Crystal; Space group; Case; Functional; Remark; Result; lab value
Ca5In; C2/m; -; LDA; doubtful; density of states N(E) averaged over approximately E_F ± 0.2 eV 0.963 states/eV per atom; -
Ni8Ag; I4/mmm, no. 139; -; PBEsol; -; volume 11.1 Å³/atom; -
C6H4FNO; P21, no. 4; -; rVV10; -; calculated VBM–CBM gap 0.55 eV; -
CSi3; Pmmn, no. 59; -; r2SCAN; -; volume 14.8 Å³/atom; -
Bi2Se3O10; C2/c; -; PBEsol; -; effective mass of electrons 1.31 m_e; -
CaMnCl6; R-3, no. 148; -; HSE06; -; "single-crystal elastic constant C44 18.86 GPa; largest local spin magnetic moment μ_spin 3.301 μB; VRH Poisson's ratio 0.249; polycrystalline longitudinal elastic wave velocity v_l 3.854 km s⁻¹; S-wave velocity of the polycrystalline material 2.227 km s⁻¹; θ_D from elastic constants 252.9 K"; -
Zr2C; P-3m1, no. 164; -; LDA; -; ΔH_f -0.66 eV per atom; -
NaMnSi2O6; C2/c; spins alternating (001) planes; PBEsol; -; volume 10.6 Å³/atom; NaMnSi2O6 (C2/c): volume = 10.60 Å³/atom (diffraction)
WCrNi; Imma, no. 74; (010)-plane biaxial strain: -1%; PET-MAD-S 1.6 (machine-learned potential); -; volume 12.3 Å³/atom; -
Fe3CoPt2Ni2; Pmmm, no. 47; +1.5% strain along the [100] axis, no transverse cell relaxation; PBEsol; -; net magnetic moment μ 1.49 μB per atom; -
Ba6Mo2N6O; R-3, no. 148; -; MS-PBEl; -; hole eff. mass (directional harmonic avg.) 0.974 m_e; -
WMoS3Te; -; nanosheet, under an in-plane biaxial strain of +1.6%; optB88-vdW; doubtful; ionisation energy 5.96 eV; -
VCo6Ge; P4/mmm; -1.5% biaxial strain in the (001) plane; optB86b-vdW+SOC; -; "density of states N(E) averaged over approximately E_F ± 0.2 eV 1.248 states/eV per atom; largest local spin magnetic moment μ_spin 1.335 μB; maximum on-site orbital magnetic moment (absolute value) 0.103 μB"; -
rhombohedral perovskite KNbO3; -; (10-10)-plane biaxial strain: -2%; PBEsol; without LO-TO splitting; highest-frequency Γ mode without LO–TO splitting 604 cm-1; unstrained KNbO3 (R3m): highest zone-centre phonon = 600 cm⁻¹ (A1(TO) frequency)
Zr2Ti2Ru3N7; R3m, no. 160; -; PET-OMat-S (machine-learned potential); without LO-TO splitting; highest-frequency Γ mode without LO–TO splitting 634 cm-1; -
MnO; P63mc; on the lattice of CdO; PBEsol; -; largest local spin magnetic moment μ_spin 4.477 μB; unstrained MnO (Fm-3m): ordered moment = 5 μB (for Mn, neutron diffraction)
Bi2Si3O9; P63/m, no. 176; at 8 GPa; GW (G0W0 from HSE06); -; calculated VBM–CBM gap 5.95 eV; -
NaBBr4; Cmcm; -; r2SCAN; doubtful; effective mass of electrons 1.33 m_e; -
Sc3Sn; Pm-3m; -; PBEsol+SOC; -; density of states N(E) averaged over approximately E_F ± 0.2 eV 1.987 states/eV per atom; -
Mg4Sc5Ni; P4/mmm; -1% uniaxial strain along [001]; MACE-MPA-0 (machine-learned potential); -; "ΔE vs. the undeformed cell 0.134 meV per atom; uniaxial normal stress (compression negative) -0.186 GPa"; -
HfNb2WC4; R3m, no. 160; -; PET-OMAD-S (machine-learned potential); -; "single-crystal elastic constant C44 186.4 GPa; VRH Poisson's ratio 0.275; polycrystalline longitudinal elastic wave velocity v_l 6.541 km s⁻¹; S-wave velocity of the polycrystalline material 3.646 km s⁻¹; θ_D from elastic constants 542.3 K"; -
La3Ni2O7; I4/mmm; -; HSE06; doubtful: it includes the strain energy of another functional's geometry; ΔH_f -2.67 eV per atom; -
Ba2IrScO6; P4/mmm; P4/mmm order with 67% unlike pairs; r2SCAN; doubtful; DOS spin polarization near E_F -57.28 %; -
Ni3Pd2CuSn2; Pm, no. 6; at the lattice parameters of Ni3Au2CuSn2; OFR2; -; density of states N(E) averaged over approximately E_F ± 0.2 eV 0.613 states/eV per atom; -